First-principles data

Within DFT-PBE, lithium tetrathiophosphate (space group I-42m) is found to have an electron effective mass of 1.14 mₑ.
Within SevenNet-0 (machine-learned potential), MnAlSi (space group P4/nmm) is found to have a second-order elastic constant C44 of 8.33 GPa, an ω_max(Γ) of the simulation cell of 362.2 cm^-1 and a polycrystalline Poisson's ratio ν (Hill average) of 0.419.
Within DFT-PBE, Na6ZnAlSn (space group Cm) ((1,1) superlattice) is found to have a mean atomic volume of 29 Å³/atom.
A nanosheet of nickel dibromide (parallel-stacked bilayer with Br directly above non-interfacial Br) was studied in DFT-PBE, where its largest local magnetic moment (spin contribution) equals 1.406 μB.
A nanosheet of InSbTe3 (parallel-stacked bilayer with Te directly above non-interfacial Te) was studied in PBE+D3 (remark: doubtful), where its electron affinity equals 4.2 eV.
Within BLYP, ordered Rb0.5K0.5NbO3 (space group P4mm) ((1,1) superlattice) (remark: doubtful) is found to have a hole effective mass m_h* harmonically averaged over directions of 1.706 mₑ.
ordered Mg0.5Zn0.5S0.25Se0.5Te0.25 (space group P-421m) ((2,2) superlattice) was studied in DFT-PBE, where its electron effective mass equals 0.15 mₑ.
Within r2SCAN+D3(BJ), a nanosheet of ordered In0.5Ga0.5Se (bilayer, 180° twist, Se on top of Ga) (remark: doubtful) is found to have an electron affinity of 4.2 eV.
PdPtBiSn (space group P3m1) ((1,1) superlattice) was studied in PET-OMAD-S (machine-learned potential), where its Hill-averaged shear modulus G_H equals 32.43 GPa, its VRH Young's modulus equals 88.76 GPa and its ω_max(Γ) of the simulation cell equals 195.0 cm^-1.
WZ aluminium arsenide was studied in DFT-PBE, where its mean atomic volume equals 23 Å³/atom. In the lab, AlAs (F-43m) shows a volume of 22.67 Å³/atom (diffraction).
ordered GeS0.5Se0.5 (space group Pmc21) was studied in rVV10, where its mean atomic volume equals 24 Å³/atom.
A sheet of MoSSe was studied in PBE+D3(BJ) (remark: doubtful), where its electron affinity equals 4.3 eV.
A nanosheet of zirconium disulphide (2L, parallel orientation, S eclipsing S) was studied in PBE+D3(BJ), where its E_vac − E_VBM equals 6.4 eV.
Within DFT-PBE, NbVW2Ge4Si4 (space group Pmmm) (1 + 1 superlattice) is found to have a mean atomic volume of 15 Å³/atom.
Al2Ga2P3N (space group Cm) ((2,2) superlattice) was studied in DFT (LDA), where its mean atomic volume equals 18 Å³/atom.
Within TPSS, ordered Cd0.25Mg0.75S (space group Cm) is found to have a hole effective mass m_h* harmonically averaged over directions of 0.657 mₑ.